{"compound": "Ca2LaO6Ta", "space_group": "R-3", "system": "P = 20 GPa", "method": "r2SCAN+SOC", "volume [Å3/atom]": 12.8}
{"compound": "Ba3PtO4", "space_group": "I4/mmm", "system": "+1% biaxial strain in the (001) plane", "method": "PET-OMat-S+D3(BJ) (machine-learned potential)", "volume [Å3/atom]": 18.7}
{"compound": "potassium hydride", "space_group": "P63/mmc", "method": "PBEsol", "volume [Å3/atom]": 21.4, "lab value": "KH (Fm-3m): volume = 23.15 Å³/atom (diffraction)"}
{"compound": "Ge4Hf4SSe3", "space_group": "I4mm", "method": "r2SCAN", "volume [Å3/atom]": 18.5}
{"compound": "AuAgIn3Sn", "space_group": "Pmm2", "method": "HSE06", "volume [Å3/atom]": 24.6}
{"compound": "LaSi2Sr", "space_group": "Pmc21", "method": "r2SCAN+SOC", "volume [Å3/atom]": 26.5}
{"compound": "FGaO", "space_group": "R3m", "system": "P = 6 GPa", "method": "PET-OMAD-S+D3(BJ) (machine-learned potential)", "volume [Å3/atom]": 10.3}
{"compound": "molybdenum diarsenide", "space_group": "C2/m", "system": "P = 5 GPa", "method": "PBEsol", "volume [Å3/atom]": 16.1, "lab value": "MoAs2 (C2) at ambient pressure: volume = 16.77 Å³/atom (diffraction)"}
{"compound": "orthorhombic indium orthovanadate", "method": "HSE06", "volume [Å3/atom]": 13.6, "lab value": "volume = 13.53 Å³/atom (diffraction)"}
{"compound": "Cs3LaS6Sc2", "space_group": "Cm", "method": "HISS", "volume [Å3/atom]": 27.9}
{"compound": "Ag2NiO4Pd", "space_group": "P2/m", "method": "r2SCAN", "volume [Å3/atom]": 12.5}
{"compound": "CoMn2Sn", "space_group": "F-43m", "method": "MACE-MPA-0 (machine-learned potential)", "volume [Å3/atom]": 13.8}
{"compound": "La2Al3Sn", "space_group": "Pmm2", "method": "HISS", "volume [Å3/atom]": 25.9}
{"compound": "C4Ti3V", "space_group": "Cmmm", "method": "HSE06", "volume [Å3/atom]": 9.6}
{"compound": "Cd2MgSeTe2", "space_group": "Imm2", "method": "r2SCAN", "volume [Å3/atom]": 32.3}
{"compound": "BrCaO", "space_group": "C2/m", "method": "r2SCAN+D3(BJ)", "volume [Å3/atom]": 21.4}